[HSE06] Ti2BiSb3 (space group Fmm2, #42), under biaxial strain of +0.5% in the (001) plane: density of states within about 0.2 eV of the Fermi level = 0.190 states/eV per atom
[PBEsol] ordered ScTe0.5Se0.5 (space group P1, #1): formation energy = -1.40 eV/atom
[MGGAC] Ba2BiNbO6 (space group C2/m, #12): mean electron effective mass = 0.54 m_e
[rev-vdW-DF2] Ge4SnS3Te2 (space group R3m): formation energy = -0.27 eV/atom
[rev-vdW-DF2] Sn4GeSSe9 (space group Cm): volume = 25.3 Å³/atom
[MACE-MPA-0 (machine-learned potential)] Ti3Co3NiPtAl2 (space group Cm, #8): volume = 13.3 Å³/atom
[HSE06+D3] C16H8F6O6S2 (space group P-1, #2), at p = 6 GPa: volume = 9.1 Å³/atom; vs lab value: C16H8F6O6S2 (P-1) at ambient pressure: volume = 11.34 Å³/atom (100 K, diffraction)
[r2SCAN] Ni3Se (space group Cmcm, #63) (remark: doubtful: it relaxed to a cell whose proportions differ from the given one's by over 8%): volume = 12.4 Å³/atom
[HISS] Ti2ZrRuN4 (space group P-6m2, #187): theoretical band gap = 0.00 eV
[Hartree-Fock] Cu2GaAlSe4 (space group C2, #5) (remark: doubtful: it includes the strain energy of another functional's geometry): energy relative to the I-42m order = -26.09 meV/atom
[PBEsol] Cd2Sn2STe3 (space group P4mm, #99): density of states within about 0.2 eV of the Fermi level = 0.283 states/eV per atom
[MACE-MPA-0 (machine-learned potential)] La3Ga4 (space group Immm, #71): formation energy = -0.66 eV/atom